Calculated properties

[HSE] Mo₂IrCuAl₂ (F222, No. 22) (remark: without LO-TO splitting): maximum zone-center phonon frequency (no LO-TO splitting) = 378 cm-1
[HSEsol] ordered Mg₀.₂₅Cd₀.₇₅Se₀.₂₅Te₀.₇₅ (P3m1, No. 156), -0.75% uniaxial strain along [11-20]: mean atomic volume = 32 Å³ per atom
[GGA-PBEsol] B₇NAs₆ (R3, No. 146): static dielectric constant ε0 = 10
[WC] Sr4GeS5 (I4/mmm): hole eff. mass (directional harmonic avg.) = 0.250 m_0
[vdW-DF3-opt1] InSeI (C2/m, No. 12) (remark: doubtful: it relaxed to a cell whose proportions differ from the given one's by over 8%): mean atomic volume = 33 Å³ per atom [measured: InSeI (I41/a): volume 36.45 Å³/atom (diffraction)]
[MACE-MPA-0 (machine-learned potential)] MnPt₅ (P4/mmm, No. 123) (remark: not the ground state): heat of formation = -0.2 eV atom⁻¹
[PET-MAD-S 1.6 (machine-learned potential)] NiSi (Pmmn, No. 59): lowest zone-center optical phonon frequency (negative if imaginary) = 128.8 cm-1
[r²SCAN-L] Ni₃Si (Pm3̄m, No. 221): calculated E_gap = 0.0 eV [measured: band gap 0 eV (metallic, no gap)]
[GGA-PBEsol] InAl₅AsSb₅ (P3m1, No. 156), +1.5% biaxial strain in the (11-20) plane: lowest zone-center optical phonon frequency (negative if imaginary) = 30.14 cm-1
[GGA-PBEsol] AuAlO₂ (Pna2₁, No. 33): polycrystalline transverse sound velocity = 2.131 km s⁻¹, elastic Debye temperature θD = 282.9 K
[HSE] Sc₂N (P6₃mc, No. 186): bulk modulus = 111 GPa
[GGA-PBEsol] Zn₃InAlSe₆ (R3, No. 146) (remark: doubtful): orientationally averaged electronic relative permittivity εr,∞ = 7.268, long-wavelength index of refraction (isotropic average) = 2.696
[HSE06+D3] SiAsS (P1̄, No. 2), +2.4% uniaxial strain along [100], other dimensions held (remark: without LO-TO splitting): maximum zone-center phonon frequency (no LO-TO splitting) = 556 cm-1
[mTASK] ordered Mg₀.₅Zn₀.₅SnAs₂ (I4̄, No. 82), -1% biaxial strain in the (100) plane: calculated min. direct gap = 1.257 eV
[DD-PBE0] ordered Mg₀.₅Cd₀.₅S₀.₅Se₀.₅ (P3m1, No. 156), -1.5% biaxial strain in the (0001) plane, other dimensions held: calculated min. direct gap = 2.606 eV
[GGA-PBEsol] MoHfFeAl (P4mm, No. 99): mean atomic volume = 15 Å³ per atom
[HSE] RbSrCaO6I (R3) (remark: doubtful: it includes the strain energy of another functional's geometry): ΔH_mix relative to RbSr₂O₆I (R3̄) and RbCa₂O₆I (R3̄) = 9.855 meV/atom
[rVV10] V₂CP₂ (C2/m, No. 12): electronic density of states near the Fermi level (within about 0.4 eV) = 0.466 states/eV per atom, Γ-point frequency of the computational cell's topmost phonon branch = 635.7 cm-1
[GGA-PBEsol] KLiMgO₂ (C2/m, No. 12) (remark: without LO-TO splitting): maximum zone-center phonon frequency (no LO-TO splitting) = 602 cm-1
[PET-MAD-S 1.6 (machine-learned potential)] Be₂Nb (P6/mmm, No. 191): heat of formation = -0.2 eV atom⁻¹ [measured: Be2Nb (Fd-3m): formation enthalpy -14.6 kcal/mol, or -0.211 eV/atom (298 K)]
[HSE] TiNbO₄ (I4̄m2, No. 119), -2% uniaxial strain along [001]: calculated E_gap = 0.0 eV
[HSE] ordered Al₀.₆Ga₀.₄As (Imm2, No. 44): mean atomic volume = 23 Å³ per atom
[MACE-MPA-0 (machine-learned potential)] TiMo₃Si₂C₆ (P3m1, No. 156), +0.75% uniaxial strain along [0001]: strain-induced change in total energy = 0.292 meV/atom, uniaxial stress (tension positive) = 1.008 GPa
[HSE] CaMn₂As₂ (P3̄m1, No. 164), +3% biaxial strain in the (0001) plane, other dimensions held (remark: not the ground state): lowest zone-center optical phonon frequency (negative if imaginary) = 88.78 cm-1